Computed values

MoWS4 (P-6m2, #187), with -1% equibiaxial strain applied parallel to (0001) by DFT-LDA -> calculated widest gap near the Fermi level 0.780 eV, calculated gap between filled and empty levels 0.780 eV [experiment: unstrained MoWS4 (alloy, P63/mmc): band gap 1.4 eV (photoluminescence at ambient conditions)]
ScInAl2N4 (Pm, #6), Ge at the N position (next to 3 Al and 1 In), 1 out of 16 by AM05 -> net spin moment of the cell 0.999 μB, largest spin moment on one atom 0.257 μB
Sn2GeSi5 (Cm, #8) by PET-OMAD-S (machine-learned potential) -> shear modulus (Hill average) 34.49 GPa, Young's modulus (Hill average) 88.60 GPa
GaAl3O6 (Cm, #8), neutral Al vacancy defect (site 3 of 3), 30 atoms per supercell by PBE+D3(BJ) -> net spin moment of the cell 3 μB, largest spin moment on one atom 0.661 μB
InAlS3 (R-3, #148) by HSE06+D3(BJ) -> calculated widest gap near the Fermi level 2.242 eV, calculated gap between filled and empty levels 2.242 eV
AlGa3N4 (P1, #1) by GGA-PBEsol (remark: doubtful: it relaxed to a cell whose proportions differ from the given one's by over 8%) -> calculated band gap 2.39 eV [experiment: Al0.25Ga0.75N (alloy): optical gap 4.2 eV (film, nanostructure, 10 K, approximate absorption edge, waveguide layer in GaN quantum dot heterostructure, photoluminescence excitation)]
tantalum monophosphide (TaP) (P-6m2, #187), (11-20) surface, slab thickness = 11.6 Å by GGA-PBEsol -> surface energy 2.98 J/m²
monoclinic bismuth antimonate (C2/c, #15), Pb at the Bi position, with 16.7% lead by GGA-PBE -> calculated widest gap near the Fermi level 1.948 eV, calculated gap between filled and empty levels 0.173 eV
Hg4Zn2SeS2Te3 (Pm, #6) by GGA-PBEsol -> calculated band gap 0.00 eV
ilmenite potassium metaantimonate by PBE0 -> calculated band gap 5.39 eV
HfSSe, two-dimensional structure by HSE06 hybrid DFT (remark: doubtful) -> electron affinity 4.84 eV
SnSiGe2 (R3m, #160), In at the Si position, 1 out of 7 by LAK (remark: doubtful: it includes the strain energy of another functional's geometry) -> substitution energy -0.17 eV
Mg3Au(0001) surface (P63/mmc, #194), slab thickness = 8.6 Å by PET-OMAD-S (machine-learned potential) -> surface energy 0.87 J/m²
AlB2-type tantalum diboride, neutral H interstitial, biaxially strained by +0.75% in the (0001) plane, cell of 24 atoms by WC -> density of states within about 0.4 eV of the Fermi level 0.320 states/eV per atom
WMo2S3Se3 (Cm, #8), two-dimensional structure, layer count 1 by r2SCAN+D3(BJ) -> hole mass (harmonic mean over directions) 0.531 m_e
NiFe (C2/m), (100) surface, 4.1 Å film by GGA-PBE -> density of states within about 0.2 eV of the Fermi level 1.118 states/eV per atom, spin polarisation near the Fermi level -69.29 %, largest spin moment on one atom 2.760 μB
C14 CaMg2(10-10) surface, slab thickness = 5.4 Å by GGA-PBEsol -> density of states within about 0.2 eV of the Fermi level 0.862 states/eV per atom
Na2BiNbO6 (R3) by HSE06@PBE -> calculated widest gap near the Fermi level 2.702 eV, calculated gap between filled and empty levels 2.702 eV
NaLiC2 (C2, #5), neutral H interstitial, 24 atoms per supercell by RPBE -> calculated gap between filled and empty levels 1.346 eV
MoWS3Se (P3m1, #156), neutral Se on the Mo site (next to 6 S), 36 atoms per supercell by vdW-DF-cx -> net spin moment of the cell 0.028 μB, largest spin moment on one atom 0.009 μB
FeB-type titanium monosilicide (Pnma, #62), neutral Ti vacancy defect, 32 atoms per supercell by GGA-PBE -> density of states within about 0.4 eV of the Fermi level 0.480 states/eV per atom
dipalladium silicide (Pd2Si) (P-62m, #189), (10-10) surface, slab thickness = 5.6 Å by GGA-PBEsol -> density of states within about 0.2 eV of the Fermi level 0.317 states/eV per atom
Zn3NiTiSiO8 (R3m, #160) by GGA-PBE (remark: doubtful: it includes the strain energy of another functional's geometry) -> formation energy -1.85 eV per atom
CrFe2(10-10) surface (P-3m1, #164), slab thickness = 10.3 Å by GGA-PBEsol -> calculated band gap 0.00 eV